Boltzmann equation in PET-MAD, on a structure that the potential relaxed and DFT didn't run on MgHgTe2 (space group I-42d), temperature: 300 finished: mean lattice thermal conductivity at 300 K by the Boltzmann equation in a learned potential = 1.08 W/(m K), lattice thermal conductivity in its best direction at 300 K by the Boltzmann equation in a learned potential = 1.08 W/(m K), lattice thermal conductivity in its worst direction at 300 K by the Boltzmann equation in a learned potential = 1.07 W/(m K), ratio of the best direction's lattice thermal conductivity to the worst's at 300 K by the Boltzmann equation in a learned potential = 1.01, mean lattice thermal conductivity with one isotope of each element at 300 K by the Boltzmann equation in a learned potential = 1.09 W/(m K), mean width of the phonons, as a share of their frequency, at 300 K by the Boltzmann equation in a learned potential = 3.20 %
r2SCAN+rVV10 run on ScRh4In3 (space group I4/mmm) finished: spin polarisation of the current, negative for the minority spin = 0.00 %, root-mean-square Fermi velocity = 5.20 10⁵ m/s, lowest plasma frequency of any direction = 3.14 eV, resistivity times mean free path = 18.6 10⁻¹⁶ Ω m², resistivity times mean free path, along the best axis = 15.4 10⁻¹⁶ Ω m², resistivity times mean free path, along the worst axis = 31.6 10⁻¹⁶ Ω m²
r2SCAN+D4 run on Li2SiSe3 (space group Cmc2_1) finished: formation energy = -1.00 eV per atom
r2SCAN+rVV10 run on Al2Se (space group P-3m1) finished: magnetic moment = 0.00 μB per atom
r2SCAN run on Ti5O (space group C2/c), (310) facet finished: surface energy = 2.27 J/m²
HSE06 run on Ba4Zr3O10 (space group I4/mmm) finished: computed least direct gap = 4.90 eV, computed band gap with spin-orbit coupling = 4.71 eV, density = 6.16 g/cm³, energy above competing phases = 0 meV/atom
phonons at Γ and the response to a field (r2SCAN) run on Li2CdSnS4 (space group Pmn21) finished: static permittivity, as AMSET was given it = 7.5, polar phonon's effective energy = 37 meV
r2SCAN+U run on KCaV2F9 (space group C222_1) (remark: the magnetic order is undecided) finished: largest atomic moment = 1.51 μB, magnetisation = 0.00 T, lead of parallel spins over the best other order = -2 meV per magnetic atom
r2SCAN+rVV10 run on Sc2CO (space group R-3m), (10-14) facet finished: work function = 3.37 eV
at 0 K, r2SCAN run on LiScSeS (space group R3m) finished: largest clamped Pockels coefficient r = 2.02 pm/V, clamped n³r over the permittivity along the field in the best direction = 1.77 pm/V, largest clamped n³r = 38.0 pm/V
r2SCAN run on lithium metagermanate (Li2GeO3) (space group C2/c) finished: density = 4.45 g/cm³, energy above competing phases = -42 meV/atom, cohesive energy = 4.73 eV/atom; vs lab value: Li2GeO3 (Cmc21): density = 3.49 g/cm³ (single crystal)
r2SCAN run on Li2Er2B2TeO10 (space group P2_1/c) (remark: 4f moments left out) finished: magnetic moment = 0.00 μB per atom
r2SCAN+rVV10 run on HgVO3 (space group P-1) finished: volume = 14.0 Å³ per atom
r2SCAN run on Sr3Pd2Au3 (space group P-62m) finished: ratio of the second-greatest to the greatest of the three principal plasma energies = 1, share of sunlight that a flat surface absorbs = 46 %, transmittance of daylight through a film 10 nm thick = 44 %, plasmonic quality −ε1/ε2 at 633 nm = 0.25, reflectance at 633 nm = 47 %, contrast of the reflectance between polarisations at 633 nm = 32 points
r2SCAN with independent particles and HSE06's gap run on BaY2(SeO3)4 (space group P-1), gap: HSE06, wavelength: 589, thickness: 500 finished: spread of the onset of absorption between polarisations = 0.21 eV, absorption coefficient at 589 nm = 0.00 per μm, limiting solar efficiency of a film 500 nm thick = 0.0 %, electronic permittivity by independent particles = 3.08, Abbe number = 41.3
r2SCAN run on MgGe(BO3)2 (space group R-3) finished: shear modulus = 107 GPa, Young's modulus = 265 GPa
HSE06 with spin-orbit coupling run on CsAuTe (space group Pmma) finished: inversion energy by HSE06 (negative if inverted) = 1.69 eV, band gap by HSE06 with spin-orbit coupling = 1.69 eV, topological band gap by HSE06 = 0.00 eV
r2SCAN run on CdGeAsP (space group I212121) finished: formation energy = -0.15 eV per atom
Boltzmann equation in r2SCAN+rVV10 run on InGeTe3 (space group R-3), temperature: 300, grain: 20 (remark: relaxed again to a c axis 7% shorter than its try's) finished: mean lattice thermal conductivity at 300 K by the Boltzmann equation in r2SCAN = 1.75 W/(m K), lattice thermal conductivity in its worst direction at 300 K by the Boltzmann equation in r2SCAN = 0.72 W/(m K), ratio of the best direction's lattice thermal conductivity to the worst's at 300 K by the Boltzmann equation in r2SCAN = 3.15, mean width of the phonons, as a share of their frequency, at 300 K by the Boltzmann equation in r2SCAN = 2.63 %, share of the lattice thermal conductivity that is tunnelling between modes at 300 K by the Boltzmann equation in r2SCAN = 5.78 %, mean lattice thermal conductivity in r2SCAN at 300 K in grains of 20 nm = 0.744 W/(m K); vs lab value: thermal conductivity = 1.083 W/(m K) (polycrystal, 300 K, less the electrons' part, total conductivity less the Wiedemann-Franz electronic part)
r2SCAN run on Zr3NiC (space group Cmcm), (011) facet, no spin finished: surface energy = 1.88 J/m²
MPB, on r2SCAN with the gap of HSE06 run on magnesium sesquicarbide (Mg2C3) (space group C2/m) finished: least pitch of two waveguides at 1550 nm = 1285 nm
HSE06 run on stannite Ag2CdGeSe4 (space group I-42m) finished: computed band gap = 0.88 eV
r2SCAN+rVV10 run on Y3Ge4 (space group Cmcm) finished: formation energy = -0.90 eV per atom
r2SCAN run on AgPN2 (space group I-42d), (101) facet (remark: may be polar) finished: surface energy = 1.56 J/m²
HSE06+D3 run on ZnGaSbTe (space group R3m) finished: computed band gap = 1.46 eV
r2SCAN run on wurtzite lithium chloride, (10-10) facet finished: ionization energy = 7.81 eV
r2SCAN+U+rVV10 run on copper iodate (Cu(IO3)2) (space group P2_1) finished: share of the heat-carrying phonons' scattering that is by four-phonon collisions at 300 K by the Boltzmann equation in r2SCAN+U = 10.5 %, free path beyond which half of the heat is carried at 300 K by the Boltzmann equation in r2SCAN+U = 18.1 nm
r2SCAN run on Fe4AlGe (space group C2/m), (31-2) facet finished: surface energy = 1.62 J/m²
Boltzmann transport at a constant relaxation time (r2SCAN's bands fitted to HSE06's, with spin-orbit coupling) run on lanthanum copper oxytelluride (LaCuOTe) (space group P4/nmm), temperature: 600, bands: hse06, doping: 19 finished: Seebeck coefficient with 10¹⁹ electrons per cm³ at 600 K from the bands alone = -396 μV/K, conductivity mass with 10¹⁹ electrons per cm³ at 600 K = 0.57 mₑ, complexity factor with 10¹⁹ electrons per cm³ at 600 K = 2.6, peak power factor with electrons at 600 K for 10 fs = 54.8 μW/(cm K²), peak power factor with electrons at 600 K for 10 fs along the best axis = 89.3 μW/(cm K²), ratio of the best axis's peak power factor with electrons at 600 K to the worst axis's at that doping = 2.2
r2SCAN run on CaCd2P2 (space group P-3m1), temperature: 300, carriers: electrons, doping: 19 finished: polar phonon's effective energy = 36 meV, longitudinal modulus, as AMSET was given it = 113 GPa
HSE06 run on InAsSe (space group Pbam) finished: computed least direct gap = 1.38 eV
a fit to the RPA's screening (on r2SCAN's bands) run on BiZnO3 (space group R3) finished: inverse range of the screening = 1.38 Å⁻¹